First-principles data

Task: estimate the PBEsol result for CaMgN₂Rh₂ (P4/mmm, tetragonal).
Answer: mean atomic volume 14.1 Å³/atom

Q: What does r²SCAN give for BiO₃Ti (R-3c, rhombohedral)?
A: The mean atomic volume is 12.1 Å³/atom.

Task: estimate the r²SCAN result for HfRuVN3 (Imm2) (remark: doubtful: a missing or small moment may come from starting with too little spin, or none).
Answer: mean atomic volume 10.7 Å³/atom

Task: estimate the PET-OMat-S (machine-learned potential) result for AlGeMn₂ (I4mm, tetragonal).
Answer: mean atomic volume 13.7 Å³/atom

Q: What does MACE-MPA-0 (machine-learned potential) give for Hf₃NZn (Pm-3m, cubic)?
A: The mean atomic volume is 16.6 Å³/atom.

Task: estimate the HSE06 result for CaSnZnSb2 (Cmc21).
Answer: mean atomic volume 28.0 Å³/atom

Q: What does LAK give for Ru7Cu (Fm-3m)?
A: The mean atomic volume is 14.0 Å³/atom.

Task: estimate the r²SCAN result for AlCdGaSSe₃ (P1, triclinic) (biaxially strained by -1% in the (001) plane).
Answer: mean atomic volume 25.1 Å³/atom

Q: What does HSE06 give for Ag₂AlCa₃ (Cmmm, orthorhombic)?
A: The mean atomic volume is 26.0 Å³/atom.

Task: estimate the r²SCAN result for Ag₄O₃S₃ (P1, triclinic) (external pressure of 2.5 GPa).
Answer: mean atomic volume 16.0 Å³/atom

Q: What does rigid-ion Morse (force field) give for rutile tin dioxide (P4₂/mnm, tetragonal) (biaxially strained by -0.75% in the (100) plane)?
A: The mean atomic volume is 11.9 Å³/atom.
Measurements on unstrained SnO2 (P42/mnm) find a volume of 11.91 Å³/atom (diffraction).

Task: estimate the MACE-MPA-0+D3(BJ) (machine-learned potential) result for AlCdSbSe (R3m, rhombohedral) (biaxially strained by -1% in the (0001) plane).
Answer: mean atomic volume 28.1 Å³/atom